MgSnSi2O7 in C2, no. 5 by LDA => mean electron mass 0.45 electron masses
15R-silicon carbide in R3m, no. 160, +0.5% biaxial strain parallel to (0001) by r²SCAN => hole mass (harmonic mean over directions) 0.590 m_e, energy relative to the unstrained cell 0.993 meV/atom, mean in-plane stress, positive in tension 3.056 GPa [experimental value: unstrained SiC (4H, P63mc): hole mass 1 m_e (density-of-states)]
ZrOSe in F-43m, no. 216 by TASK => theoretical smallest direct gap 2.208 eV
CdGe2I6 in P-3m1 by rVV10 => lattice constant a 4.295 Å, lattice constant c 20.63 Å, density 5.135 g/cm³, mean distance to the nearest neighbour 3.051 Å
SrPbZr2O6 in Pmm2, no. 25, -1.6% biaxial strain parallel to (010) by PBE => lattice constant a 4.080 Å, lattice constant b 8.418 Å, lattice constant c 4.196 Å, density 6.605 g/cm³, mean distance to the nearest neighbour 2.153 Å, shortest distance from O to its first shell of neighbours 1.989 Å
strontium titanate in Amm2, no. 38, +3% uniaxial strain parallel to [001] by rigid-ion Morse (force field) (remark: doubtful) => energy relative to the unstrained cell 8.034 meV/atom, uniaxial stress, positive in tension 6.999 GPa
Ca2OTe in R-3m, no. 166 by PBE => theoretical band gap 0.67 eV
Mg3ZnO4 in Imm2, +2% uniaxial strain along [100], other dimensions held by PBE => mean electron mass 0.30 electron masses
SnSi3 in Fmm2, no. 42, [100]–[001] shear strain: +1.8% by rSCAN => energy relative to the unstrained cell 1.085 meV/atom, shear stress 0.781 GPa
HfMoS4 in Pm, no. 6 by PBE => density of states within about 0.2 eV of the Fermi level 0.547 states/eV per atom
Zr4GeSb7 in Pm, no. 6, +1.6% biaxial strain parallel to (001) by PBEsol => density of states within about 0.4 eV of the Fermi level 0.325 states/eV per atom, energy relative to the unstrained cell 7.162 meV/atom, mean in-plane stress, positive in tension 3.061 GPa
HfWCSi in R3m, no. 160, +1.6% biaxial strain in (0001), no Poisson relaxation by r²SCAN+rVV10 => theoretical band gap 0.00 eV
HfS2, sheet by HSE06@PBE => electron affinity 4.75 eV
SnSi3Ge4 in Amm2, no. 38, +2.4% biaxial strain in (001), no Poisson relaxation by PBEsol => energy relative to the unstrained cell 12.35 meV/atom, mean in-plane stress, positive in tension 3.514 GPa
GeRuSe4 in Cmmm, no. 65, pressure: 1 GPa by PET-OMAD-S (machine-learned potential) => volume 21.3 Å³ per atom
platinum digermanide in P6/mmm, no. 191 by PBE => density 10.82 g/cm³, mean distance to the nearest neighbour 2.720 Å, lattice constant a 4.621 Å, lattice constant c 2.824 Å, shortest distance from Pt to another atom 2.824 Å
Hf3V2Se8Te2 in P3m1, no. 156, +0.75% uniaxial strain parallel to [1-100] by PBE+D3(BJ) => mean transverse strain -0.178 %
HfTiSiGe in Pm, -2% biaxial strain in the (001) plane by MACE-MPA-0 (machine-learned potential) => volume 16.2 Å³ per atom
BC8 silicon, -2% biaxial strain parallel to (001) by EDIP (force field) (remark: without LO-TO splitting) => top optical phonon 559 cm⁻¹ [experimental value: unstrained Si (diamond cubic, Fd-3m): highest zone-centre phonon 520 cm⁻¹ (single crystal, micro-Raman)]
Co2Al5 in C2/m, no. 12, +1.6% biaxial strain parallel to (100) by LDA => volume 13.4 Å³ per atom [experimental value: unstrained Co2Al5 (P63/mmc): volume 13.67 Å³/atom (diffraction)]
Ag3Cu3Al2 in R-3m, no. 166 by PET-OMat-S (machine-learned potential) => volume 14.9 Å³ per atom
B20 MnSi in P213, +1.6% uniaxial strain along [111] by PET-OMat-S (machine-learned potential) => volume 11.7 Å³ per atom [experimental value: unstrained MnSi (P213): volume 11.84 Å³/atom (diffraction)]
A-type scandium oxide by PBEsol => lowest optical phonon at the zone centre (negative if imaginary) 186.9 cm⁻¹, mean electronic relative permittivity 5.195, long-wavelength refractive index (mean over directions) 2.279, birefringence (extraordinary less ordinary index) -0.107 [experimental value: Sc2O3 (Ia-3): electronic permittivity 4 (square of refractive index), refractive index 1.994 (at 589 nm)]
arsenic triselenide in C2/m, no. 12, +2% uniaxial strain parallel to [001] by PBE+D3(BJ) (remark: doubtful: the k-points may have missed a band edge, or a crossing of bands) => theoretical band gap 0.50 eV [experimental value: unstrained As2Se3 (amorphous): optical gap 1.75 eV (approximate)]